Crystal	Space group	observed	Theory	Calculated band gap [eV]
CaCl3Cs	R-3c	-	DD-RSH-CAM with spin-orbit coupling	8.95
Mg3ZnS4	I-42m	-	r2SCANh	4.33
BF4Rb	I-42m	-	HSE	9.94
BaF4Ni	Cmc21	-	HSE	6.23
AlGeOs	P4mm	-	r²SCAN	0.00
Hf2N2S	P-3m1	-	HSE	1.76
Bi3CoNi2Sc3	Imm2	-	r²SCAN	0.00
LiO4ScSi	I-4	-	r²SCAN	5.22
Ag2GeS3	Cmc21	band gap = 1.98 eV (optical absorption edge)	HSE	1.64
FeO4Ta	I41md	-	HSE	3.51
LaTeI	Pnma	-	HSE	2.24
Ca2Cu2Se5Th	C2/m	-	HSE	1.31